Simulation summary

formula; space group; case; functional; atomic volume [Å³ per atom]; experiment
Hg6SSe5; P3m1; -; Stillinger-Weber (force field); 27.6; -
Ti7V; No. 187; -; DFT-PBE; 16.9; -
YGa3O6; No. 146; -3% equibiaxial strain in (0001); DFT-PBE; 10.7; -
Hf2TiVO8; Cm; -; DFT-PBEsol; 13.1; -
Hf4CN2; No. 119; -0.8% equibiaxial strain in (100); PET-MAD-S 1.6 (machine-learned potential); 13.3; -
FePt2Ni4; No. 166; -0.8% equibiaxial strain in (0001); EAM (force field); 11.8; -
ZnHgSSe; R3m; -; MACE-MPA-0 (machine-learned potential); 25.3; -
D03 Fe3Ga; -; -; PET-OMat-S (machine-learned potential); 11.9; Fe3Ga (Pm-3m): volume 12.45 Å³/atom (diffraction)
BaCd2Sb2; No. 36; -; DFT-PBEsol; 30.5; -
ordered PbSn0.5Ge0.5; No. 115; -; LAK; 38.4; -
LaBiAl2O6; No. 155; +0.75% equibiaxial strain in (0001); DFT-PBE; 11.2; -
AgCu7O4; No. 12; -; PET-OMat-S (machine-learned potential); 13.8; -